First-principles data

We ran DFT (PBEsol) on Mg2ScZn (P4mm) (remark: doubtful) and found that its mean Fermi velocity ⟨v_F⟩ is 3.917 10⁵ m/s. When TiNi₆Si₄ (P6̄m2) is calculated with HSE12s, the atomic volume is 12 Å3/atom. We ran AM05 on Co₂AlSi₂ (P3̄m1) and found that its D(E) averaged from about 0.2 eV below to about 0.2 eV above E_F is 0.292 states/eV per atom. We ran DFT (PBEsol) on ZnAgCl₃ (P3̄1m) and found that its static dielectric constant ε_0 is 9. When ordered Ta₀.₅Nb₀.₅SiC₂ (P3m1) is calculated with HSE12s, the D(E) averaged from about 0.2 eV below to about 0.2 eV above E_F is 0.304 states/eV per atom, the arithmetic mean of the Voigt and Reuss shear moduli is 106.6 GPa, the VRH Young's modulus is 275.0 GPa, the single-crystal elastic constant C11 is 417.2 GPa, the single-crystal elastic constant C12 is 123.7 GPa and the single-crystal elastic constant C13 is 113.1 GPa. We ran DFT (PBEsol) on LaRhAs (I4₁md) (under biaxial strain of -2.25% in the (001) plane, other dimensions fixed) (remark: without LO-TO splitting) and found that its top zone-centre optical mode is 274 cm-1. We ran hybrid DFT (HSE06) on Ga2AlPSb2 (Imm2) (on the lattice of Ga2AlPAs2) and found that its calculated lowest direct bandgap is 0.962 eV. When TiAu₅ (P6̄2m) is calculated with hybrid DFT (HSE06) (remark: doubtful: the average over energy may be far from the value at the Fermi level itself, and can even change the other way), the D(E) averaged from about 0.2 eV below to about 0.2 eV above E_F is 0.549 states/eV per atom. When ordered AlP₀.₂₅As₀.₇₅ (R3m) is calculated with DFT (r2SCAN), the heat of formation is -0.7 eV/atom. We ran PET-OMAD-S (machine-learned potential) on trigonal Ti₂C (R3̄m) and found that its arithmetic mean of the Voigt and Reuss shear moduli is 55.81 GPa, its VRH Young's modulus is 146.1 GPa, its single-crystal elastic constant C11 is 302.8 GPa, its single-crystal elastic constant C12 is 76.28 GPa, its single-crystal elastic constant C13 is 50.18 GPa and its single-crystal elastic constant C33 is 211.2 GPa. When ordered Mg₀.₂₅Zn₀.₇₅O (P4̄3m) (-4.5% uniaxial deformation along [001]) is calculated with WC, the strain energy E_s is 2.870 meV/atom and the uniaxial stress (tension positive) is -1.243 GPa. We ran PET-MAD-S 1.6 (machine-learned potential) on rock-salt HfN (Fm-3m) (-1.2% uniaxial strain along [111]) and found that its atomic volume is 12 Å3/atom. In experiments on unstrained HfN (Fm-3m), the volume is 11.53 Å³/atom (diffraction). We ran SevenNet-0 (machine-learned potential) on SrMgAl₃ (I4̄m2) and found that its single-crystal elastic constant C44 is 18.33 GPa, its Poisson's ratio (Hill) is 0.339, its polycrystalline longitudinal sound velocity is 4.809 km/s, its transverse wave speed c_T in a polycrystalline solid is 2.373 km/s and its θ_D from elastic constants is 275.8 K. We ran DFT (PBEsol) on CdZn3Te2Se2 (Pmm2) and found that its heat of formation is -0.5 eV/atom. When rock-salt ZnO (Fm3̄m) (+0.75% isotropic strain within the (110) plane) is calculated with AM05, the atomic volume is 10 Å3/atom. In the lab, unstrained ZnO (P63mc) shows a volume of 11.90 Å³/atom (293 K, diffraction). We ran DFT (LDA) on WPt₂Cu (P4/mmm) and found that its D(E) averaged from about 0.2 eV below to about 0.2 eV above E_F is 0.444 states/eV per atom, its mean Fermi velocity ⟨v_F⟩ is 5.599 10⁵ m/s, its arithmetic mean of the Voigt and Reuss shear moduli is 126.6 GPa, its VRH Young's modulus is 330.2 GPa, its single-crystal elastic constant C11 is 485.8 GPa and its single-crystal elastic constant C12 is 140.4 GPa. We ran MS2 on In2Ga2AlP5 (R3m) (remark: doubtful: it includes the strain energy of another functional's geometry) and found that its heat of formation is -0.4 eV/atom. When ordered CdSnAs₁.₅Sb₀.₅ (C2) is calculated with DFT (PBEsol), the atomic volume is 29 Å3/atom. When CaYIr₄ (F4̄3m) (under biaxial strain of +3% in the (001) plane, other dimensions fixed) is calculated with DFT (r2SCAN) (remark: without LO-TO splitting), the top zone-centre optical mode is 213 cm-1. We ran DFT (LDA) on ordered MgLaAgSi₀.₅Ge₁.₅ (C2) and found that its atomic volume is 20 Å3/atom. When Mg₃Ir₂Ag (P4/mmm) is calculated with SevenNet-0 (machine-learned potential), the atomic volume is 16 Å3/atom. We ran DFT (r2SCAN) on Sc₂Se₃ (P2₁/m) and found that its heat of formation is -1.9 eV/atom. We ran DFT (r2SCAN) on Li₅PS (P4/mmm) (remark: without LO-TO splitting) and found that its top zone-centre optical mode is 489 cm-1. We ran DFT (r2SCAN) on In₂Ga₃BP₆ (Pmm2) and found that its heat of formation is -0.3 eV/atom.